Calculated properties

HSE06+D3(BJ) gives ordered Cu₂Hf₀.₅Zr₀.₅Se₃ (Pm) (-0.8% axial strain in the [010] direction) a theoretical lowest direct bandgap of 1.073 eV.
EV93 gives C₁₆H₈N₂ (P1̄) (under 1 GPa) a theoretical lowest direct bandgap of 1.576 eV.
DFT-HSE06 predicts that GaAl₂P₃ (P3m1) has a theoretical lowest direct bandgap of 2.924 eV.
BEEF-vdW predicts that YSc₃InN₅ (Imm2) has a theoretical lowest direct bandgap of 0.798 eV.
DFT-HSE06 gives SrB₂PtO₆ (R3̄) a theoretical lowest direct bandgap of 4.182 eV and a median energy of optical transitions of 9.682 eV.
RS-DDH+SOC predicts that PbZrO₃ (lead zirconate) (Amm2) has a theoretical lowest direct bandgap of 4.001 eV.
B3LYP gives K₂Zr₂O₅ (C2/m) (cell parameters taken from K₂Ti₂O₅) a theoretical lowest direct bandgap of 5.886 eV and a median energy of optical transitions of 11.04 eV.
r2SCAN+rVV10 gives C12H8AgN5O3 (C2) a theoretical lowest direct bandgap of 1.858 eV.
GW (G0W0@PBE) gives TiGeO₄ (I4̄m2) a theoretical lowest direct bandgap of 4.598 eV.
DFT-HSE06 gives ZnInGaSe3Te (P1) (-2.4% uniaxial strain along [100]) a theoretical lowest direct bandgap of 1.938 eV, a harmonic mean of the directional hole effective masses of 0.325 m_e, an energy relative to the unstrained structure of 1.798 meV atom⁻¹ and a uniaxial stress (+ tensile, − compressive) of -0.797 GPa.
DFT-PBEsol gives Pb₂S₃ (P2₁/c) (under 2 GPa) a theoretical lowest direct bandgap of 1.142 eV.
DFT-HSE06 predicts that ordered Sn₀.₁Ge₀.₃Si₀.₆ (R3m) has a theoretical lowest direct bandgap of 0.837 eV.
DFT-HSE06 predicts that La6MoO12 (R-3) has a theoretical lowest direct bandgap of 3.932 eV and a harmonic mean of the directional hole effective masses of 2.617 m_e.
M05-2X gives CuBSSe (Cc) (under 8 GPa) a theoretical lowest direct bandgap of 4.635 eV.
GW (G0W0@r2SCAN) gives ordered W₀.₅Mo₀.₅Se₀.₇₅Te₁.₂₅ (Cm) (under 8 GPa) a theoretical lowest direct bandgap of 1.237 eV.
MN15 predicts that AgBiSe2 (R3m) has a theoretical lowest direct bandgap of 3.551 eV.
DFT-r2SCAN predicts that chalcopyrite MgSiP2 (I-42d) has a theoretical lowest direct bandgap of 1.620 eV. In the lab, it shows a band gap of 2.03 eV (chalcopyrite).
DFT-HSE06 predicts that Pb₃SnS₂Se₂ (Pmm2) (+1% axial strain in the [100] direction) has a theoretical lowest direct bandgap of 0.394 eV.
DD-RSH-CAM gives B2 strontium selenide a theoretical lowest direct bandgap of 2.424 eV. Measurements on SrSe (NaCl type, Fm-3m) find a smallest direct gap of 4.47 eV (single crystal, 2 K, direct gap at X point).
DFT-HSE06 predicts that ordered Al₀.₅In₀.₅S (R3̄m) (cell parameters taken from ScInS₂) has a theoretical lowest direct bandgap of 1.966 eV.
DFT-HSE06 gives Cs₂AgRhCl₆ (Fm3̄m) (cell parameters taken from Rb₂AgRhCl₆) a theoretical lowest direct bandgap of 2.333 eV and a harmonic mean of the directional hole effective masses of 3.084 m_e.
DFT-HSE06 predicts that ordered CsAl₀.₅Ga₀.₅C₂O₆ (P1̄) (+2% uniaxial deformation along [100], cell otherwise fixed) has a theoretical lowest direct bandgap of 6.072 eV and a median energy of optical transitions of 14.72 eV.
GW (G0W0@r2SCAN) gives MoO₃ (molybdenum trioxide) (Cmcm) (+2% uniaxial deformation along [100], cell otherwise fixed) a theoretical lowest direct bandgap of 1.462 eV. In the lab, MoO3 (orthorhombic alpha-MoO3, Pnma) shows a smallest direct gap of 3.2 eV (nanostructure, diffuse reflectance spectroscopy).
DFT (LDA) gives Ag₂InF₅ (Cmcm) a theoretical lowest direct bandgap of 1.007 eV.